Computed values

With r2SCAN+SOC, we obtain for an Ir dopant on a Si site (10-fold site) in Nb5Si3 in No. 69 (1 in 12) a density of states within about 0.4 eV of the Fermi level of 0.428 states/eV per atom. With DFT-HSE06, we obtain for the AtCoO6Ra(11-20) surface in No. 149 (10.4 Å film) a mean distance to the nearest neighbour of 1.933 Å, a distance between the film's outermost nuclei of 9.778 Å and a shortest distance between two atoms of 1.603 Å. With vdW-DF-C09, we obtain for BaO3Sb in No. 148 a formation energy of -2.33 eV/atom. With DFT-PBEsol, we obtain for Pt substituting for Au (site 3 of 3) in Ba2AgAu4Sb3 in C222 (1 in 12) a substitution energy of -0.46 eV. Calculations on BaClSbSr in No. 160 with DFT (LDA) (remark: doubtful) yield a mean electron effective mass of 0.42 m_e. With DFT-PBEsol, we obtain for a neutral Ni vacancy in NiSeO3 in Pnma (40-atom cell) (remark: not the ground state) a net spin moment of the cell of 12 μB and a largest spin moment on one atom of 1.535 μB. Calculations on a Hf dopant on a Ni site in rhombohedral LaNiO3 (12.5% Hf) with DFT-r2SCAN yield a lattice constant a of 5.481 Å, a lattice constant c of 13.23 Å, a mean distance from the doped site to its 6 nearest neighbours of 2.036 Å and a change in volume per atom of 3.233 %. Calculations on Cd3HgSeTe3 in No. 1 with DFT-HSE06 yield a theoretical widest gap near the Fermi level of 0.799 eV and a theoretical gap between filled and empty levels of 0.799 eV. Calculations on a Ge dopant on a P site in As3Cd2PSi2 in No. 5 (1 in 4) with DFT-HSE06 yield a theoretical widest gap near the Fermi level of 0.864 eV, a theoretical gap between filled and empty levels of 0.460 eV, a net spin moment of the cell of 1 μB and a largest spin moment on one atom of 0.245 μB. With HSE06+D3(BJ), we obtain for a S dopant on a Se site in 1T-HfSe2 in No. 164 (1 in 18) (remark: doubtful: it includes the strain energy of another functional's geometry) a substitution energy of -0.48 eV. Calculations on a two-dimensional structure of Se2SnZn in No. 186 (1 layer) with r2SCAN-L (remark: doubtful) yield an ionization energy of 6.25 eV. Calculations on a Li dopant on a Cu site (site 3 of 3) in AlCu4Ge3Sr2 in No. 21 (1 in 12) with DFT-HSE06 yield a density of states within about 0.4 eV of the Fermi level of 0.365 states/eV per atom. Calculations on a neutral W-site vacancy (6-fold site) in V8W5 in No. 166 (52-atom cell, V-rich) with DFT-r2SCAN yield a formation energy of 2.17 eV. Calculations on the (10-10) surface of Mg3TiRh4 in R-3m (3.8 Å film) with DFT-r2SCAN yield a mean distance to the nearest neighbour of 2.485 Å, a distance between the film's outermost nuclei of 3.471 Å and a shortest distance between two atoms of 2.229 Å. As measured, Ba3GeO (Pnma) has an optical gap of 0.58 eV (at an unstated temperature, by diffuse reflectance, on a polycrystal). With DFT-HSE06, we obtain for Ba3GeO in Pnma a theoretical smallest direct gap of 0.717 eV. With DFT-r2SCAN, we obtain for a Cd dopant on an Al site in AlNb6W in No. 200 (1 in 4) a lattice constant a of 5.207 Å, a mean distance from the doped site to its 12 nearest neighbours of 2.965 Å and a change in volume per atom of 0.659 %. Calculations on the (11-20) surface of AlBNP in P3m1 (7.9 Å film) with TPSS yield an ionization energy of 5.17 eV. With DFT-HSE06, we obtain for a neutral Ge interstitial in La2ScGe2 in P4/mbm (30-atom cell, from the pure elements) (remark: doubtful: it includes the strain energy of another functional's geometry) a formation energy of -0.52 eV. With DFT-PBEsol, we obtain for a Fe dopant on a Ga site in rock-salt GaTe (1 in 27) (remark: doubtful) a substitution energy of -0.06 eV. Calculations on a Hf dopant on a W site in B4RuW in No. 187 (1 in 4) with WC yield a density of states within about 0.4 eV of the Fermi level of 0.334 states/eV per atom. With SCAN, we obtain for the C3Mg2(001) surface in No. 58 (5.6 Å film) (remark: doubtful: it includes the strain energy of another functional's geometry) a surface energy of 1.19 J/m2. With DFT-r2SCAN, we obtain for a S dopant on an O site (next to 2 Ta) in Ba2FeO6Ta in No. 123 (1 in 24) (remark: not the ground state) a density of states within about 0.4 eV of the Fermi level of 0.126 states/eV per atom, a spin polarisation near the Fermi level of -64.97 % and a largest spin moment on one atom of 3.980 μB. Calculations on Cd3SSe2 in No. 9 with PET-OMAD-S (machine-learned potential) yield a formation energy of -0.59 eV/atom. Calculations on Pt4SSe3 in No. 221 with BEEF-vdW (remark: doubtful: the cell and its end members may not have kept one structure) yield an energy of mixing from PtS and PtSe in the Fm-3m structure of 22.30 meV/atom. In experiments on BiFeO3 (R3c), the ordered moment is 3.7 μB (perovskite, for Fe, neutron diffraction). With DFT-PBEsol, we obtain for rhombohedral BiFeO3 in R3c a largest spin moment on one atom of 3.521 μB. Calculations on Cu4Ge in No. 87 with HSEsol yield a volume of 12.1 Å³/atom. Calculations on CrSCl in Pmmn with PBEsol+SOC yield a net magnetic moment of 1.00 μB/atom. Calculations on the (001) surface of YNiGa2 in Cmcm (13.1 Å film) with SOGGA yield a work function of 4.12 eV. Calculations on a Ru dopant on a Fe site (13-fold site) in Co2Fe4SiSn in No. 115 (1 in 16) with r2SCAN+rVV10 yield a substitution energy of -0.45 eV. With DFT-r2SCAN, we obtain for a neutral Ti vacancy (site 1 of 2) in BaSr2Ti3O9 in P-3m1 (30-atom cell, from the pure elements) a formation energy of 15.88 eV. With DFT-HSE06, we obtain for a Mg dopant on a Mn site in MnPt3Si4Y2 in No. 115 (1 in 4) (remark: doubtful: it includes the strain energy of another functional's geometry) a substitution energy of -7.39 eV. With DFT-r2SCAN, we obtain for a W dopant on a Fe site (8-fold site) in Al2Fe3Si3 in No. 2 (1 in 12) a substitution energy of 0.82 eV.